Simulation summary

HSE06 predicts that Sn₂CdPb₂S₅ (R3̄m) has an E_form of -0.46 eV atom⁻¹. SevenNet-l3i5 (machine-learned potential) gives Zn₂AuPd₅Ca₈ (Fmm2) (Fmm2-ordered, unlike-pair fraction 17%) an E_form of -0.64 eV atom⁻¹. PBEsol predicts that cubic In₂Ge₂O₇ (+2.4% [110] uniaxial strain) has an energy relative to the unstrained structure of 3.485 meV per atom and a uniaxial stress σ (positive in tension) of 4.589 GPa. PBEsol gives Ti₃Se₅ (C2/c) (+1.2% [010] uniaxial strain) a volume of 19.9 Å³/atom. PBEsol gives Rh₂V (I4/mmm) a Debye temperature from elastic wave velocities of 443.7 K. TASK gives MgB2SiN4 (I-42m) (remark: doubtful) a hole effective mass (harmonic mean over directions) of 1.822 m_0. r2SCAN predicts that Ti2WCr2Mo (C2/m) has a mass per unit volume of 8.786 g/cm3, a mean nearest-neighbor separation of 2.631 Å, a lattice constant a of 8.741 Å, a b-axis lattice constant of 4.925 Å, a cell parameter along the c axis of 5.201 Å and a lattice angle β of the conventional cell of 125.9 degrees. SevenNet-l3i5 (machine-learned potential) predicts that Al₃Co₂Mn (P4/mmm) has a volume of 12.3 Å³/atom. GW (G₀W₀@r²SCAN) gives SrGe2I6 (C2/m) (-2% biaxial strain in the (001) plane) a calculated direct gap E_g,dir of 3.554 eV. PBEsol gives Ir₆WMoGe₈ (R3) (pressure: 4 GPa) a N(E) within ~0.4 eV of E_F of 0.511 states/eV per atom. HSE06 predicts that ordered GaAs₀.₂₅Sb₀.₇₅ (I4̄2m) has a volume of 27.2 Å³/atom. r²SCAN+SOC gives Sc4Ag2LiAl (R-3m) an E_form of -0.23 eV atom⁻¹. r2SCAN predicts that BeCd5S6 (P3m1) has a calculated direct gap E_g,dir of 1.744 eV. MS-PBEl predicts that Sr2In6Ge (P-3m1) has a N(E) within ~0.2 eV of E_F of 0.475 states/eV per atom. SevenNet-l3i5 (machine-learned potential) gives CuRh₄Sr₂Sb₃ (P4̄m2) a lowest zone-center optical phonon frequency (negative if imaginary) of 47.55 cm^-1. r2SCAN predicts that Ta₆TiZr₃Si₈ (P1) has a volume of 16.3 Å³/atom. DD-RSH-CAM predicts that Mo₂ZrS₈ (P3̄m1) has a calculated direct gap E_g,dir of 1.071 eV. r2SCAN predicts that Ag₂CeK₂S₄ (C2/m) (-4.5% [001] uniaxial strain) (remark: doubtful) has a hole effective mass (harmonic mean over directions) of 1.071 m_0. PBEsol gives NiPdCo₂Fe₄ (Amm2) a N(E) within ~0.2 eV of E_F of 0.977 states/eV per atom, a spin polarization around the Fermi energy of -65.37 % and a maximum atom-resolved spin moment of 2.733 μ_B. PBEsol+DMFT gives Mn₆LuSe₈ (Fm3̄m) (+2% [111] uniaxial strain) (remark: not the ground state) a long-time d-shell moment in the paramagnet (maximum over sites) of 4.263 μ_B and a maximum instantaneous local moment of a d shell of 4.328 μ_B. HSE06 predicts that AgCuBrI (P3m1) has an E_form of -0.51 eV atom⁻¹. LDA+U predicts that trirutile-type Ta₂NiO₆ has a maximum atom-resolved spin moment of 1.774 μ_B. In the lab, it shows an ordered moment of 1.6 μB (for Ni, 1.5 K, neutron powder diffraction). OFR2 predicts that Cr₆V₇ (R3̄m) has a N(E) within ~0.4 eV of E_F of 0.980 states/eV per atom. PBEsol gives Zr₈Mg (P6/mmm) a N(E) within ~0.2 eV of E_F of 0.917 states/eV per atom, a G_H of 49.53 GPa, a Hill Young's modulus E_H of 126.2 GPa, a stiffness matrix element C11 of 169.5 GPa, a stiffness matrix element C12 of 58.71 GPa and a stiffness matrix element C13 of 46.23 GPa.